formula	space group	expt.	theory	formation energy [eV per atom]
orthorhombic Ca₂Ge	-	-	rVV10	-0.63
ErBiW₂O₉	Pnma, no. 62	-	revPBE+D3	-2.24
3R-ZrCl₂	-	ZrCl2 (phase not stated): formation enthalpy = -120 kcal/mol (single crystal, 298.15 K)	PET-OMATPES (a learned potential that was trained on r²SCAN), at its own relaxed structure and not DFT's	-1.95
alpha-Ta5Si3	I4/mcm	formation enthalpy = -335.4 kJ/mol	HSEsol	-0.77
B2 NiAl	-	formation enthalpy = -118.4 kJ/mol (cubic, 298 K)	HSE06+D3	-0.79
carlinite (Tl₂S)	-	Tl2S (anti-CdI2 type): formation enthalpy = -97 kJ/mol	GGA-PBEsol	-0.31
NaVSi2O6	C2/c	-	rVV10	-2.67
tetragonal Heusler Rh₂FeSn	-	-	OFR2	-0.29
stannite Cu₂CdSnSe₄	-	-	HSE	-0.50
orthorhombic PtSi	Pnma	formation enthalpy = -120 kJ/mol, or -0.62 eV/atom (298.15 K)	r²SCAN+rVV10, corrected for spin-orbit coupling	-0.66
brucite (Mg(OH)₂)	-	formation enthalpy = -924.3 kJ/mol (at 298 K)	HSE06+D3	-1.85
ScSI	Pmmn	-	r²SCAN+rVV10	-1.88
Ba3Ho2P4S16	Pbcn	-	SCAN	-1.38
parawollastonite-type CdSiO₃	-	formation enthalpy = -1189 kJ/mol (monoclinic, 298 K)	revPBE	-1.98
CsCl-type CsAu	Pm-3m	-	BLYP	-0.65
cubic Laves phase ScCo₂	-	formation enthalpy = -97.49 kJ/mol (powder, direct synthesis calorimetry)	HSE06+D3	-0.23
Ag2In2GeSe6	Cc	-	HSE	-0.48
BaCuSeF	P4/nmm, no. 129	-	r²SCAN	-2.26
D023 HfAl₃	-	formation enthalpy = -148 kJ/mol (powder, 300 K, high-temperature direct drop calorimetry)	optB88-vdW	-0.40
Bi₇O₅F₁₁	C2, no. 5	-	GGA-PBE	-2.03
B1 RbCl	-	formation enthalpy = -430.5 kJ/mol (298 K)	optB86b-vdW	-2.15
Tl₃VS₄	I4̄3m, no. 217	-	LAK	-0.81
L12 ZrRh₃	Pm3̄m, no. 221	-	DFT-LDA	-0.71
LiIO₃	P6₃, no. 173	formation enthalpy = -120.31 kcal/mol (298 K)	PBE0	-0.88